rhombohedral LaYAl2O6 (lanthanum yttrium aluminum oxide) in R32 / HSE06 / computed direct gap E_g,dir: 6.322 eV
monoclinic Mg2ZnCl6 (magnesium zinc chloride) in C2/m, -1% biaxial strain in the (100) plane / HSE06@PBE / computed direct gap E_g,dir: 6.188 eV
FeAs4 in C2/c, +4.5% biaxial strain in the (100) plane / mBJ / computed direct gap E_g,dir: 0.977 eV
rhombohedral B2NP in R3m, +1% biaxial strain in the (0001) plane / HSE06@PBE / computed direct gap E_g,dir: 2.243 eV
β-InSe in P63/mmc / PBE+D3 / computed direct gap E_g,dir: 0.208 eV; vs lab value: band gap 1.27 eV (300 K, optical absorption)
HfZrGe2O8 in I-4m2 / PBE0@PBE / computed direct gap E_g,dir: 7.001 eV
2H β-gallium selenide / HSE06@PBE / computed direct gap E_g,dir: 1.723 eV; vs lab value: smallest direct gap 1.97 eV (powder, diffuse reflectance)
tetragonal WMoO6 (tungsten molybdenum oxide) in P4cc, -0.75% biaxial strain in the (001) plane / PBE0@PBE / computed direct gap E_g,dir: 3.179 eV